Simulation summary

r2SCAN gives SrMgPF (C2/m) a calculated band gap of 2.39 eV. r2SCAN gives intermetallic Fe7Pt4Ga (Pmmm, No. 47) a bulk elastic modulus of 197 GPa. r2SCAN+rVV10 gives the (211) face of pyrite-type cobalt ditelluride a surface energy per unit area of 0.76 J m⁻². When BaCdO2 (Pnma) is measured, the volume is 16.86 Å³/atom (diffraction). r2SCAN gives BaCdO2 (I-42d) a V/N of 18.4 Å³ per atom.